compound & symmetry & system & theory & remark & result & expt. \\
\hline
Be$_{4}$ZnTe$_{5}$ & R3m & - & r2SCAN meta-GGA & - & shear elastic modulus 37 GPa; Young's modulus E 92 GPa & - \\
TlGa$_{3}$N$_{4}$ & No. 121 & - & HSE06 hybrid DFT & - & theoretical smallest direct gap 1.50 eV; theoretical E$_{gap}$ with SO coupling 1.49 eV; mass density 7.73 g/cm3; E$_{compound}$ − E$_{competing}$ phases 308 meV atom⁻¹ & - \\
TaS$_{2}$Cl$_{2}$ & Fddd & - & r2SCAN meta-GGA & - & mass density 4.81 g/cm3; E$_{compound}$ − E$_{competing}$ phases 41 meV atom⁻¹; cohesive energy 4.47 eV per atom & - \\
InPd$_{8}$B & P$\bar{3}$m1 & (10$\bar{1}$1) facet & DFT (PBEsol) & - & γ$_{surf}$ 1.59 J/m^2 & - \\
ZnBeC$_{2}$N$_{4}$ & I2$_{1}$2$_{1}$2$_{1}$ & (110) facet & r2SCAN meta-GGA & - & γ$_{surf}$ 0.39 J/m^2 & - \\
BaTiO3 & P-1 & - & HSE06 hybrid DFT & - & net magnetization 0.00 μ_B/atom & - \\
Ti$_{2}$Tl$_{2}$O$_{5}$ & C2/m & - & r2SCAN+U+rVV10 & - & volume 16.0 Å^3/atom & - \\
TlIO$_{3}$ (thallium iodate) & R3m & - & r2SCAN meta-GGA & - & ΔE$_{f}$ -0.56 eV per atom & formation enthalpy = -267.4 kJ/mol (298.15 K, evaluated thermochemical data) \\
BaNiO2 & Cmcm & carriers: electrons & HSE06 with spin-orbit coupling where it matters, at 300 K & - & electron density-of-states effective mass (HSE06) 1.25 m₀ & - \\
SnZnCu$_{2}$Te$_{2}$Se$_{2}$ & C2 & - & r2SCAN+rVV10 & 35% if the elements aren't told apart & proportion of the equilibrium particle surface occupied by the dominant facet type 19 % & - \\
Ta$_{4}$Cd$_{3}$HgO$_{14}$ & R$\bar{3}$m & - & HSE06 hybrid DFT & - & net magnetization 0.00 μ_B/atom & - \\
Nb$_{4}$Ca$_{3}$CsO$_{13}$ & Pmc2$_{1}$ & - & r2SCAN meta-GGA & - & volume 14.0 Å^3/atom & - \\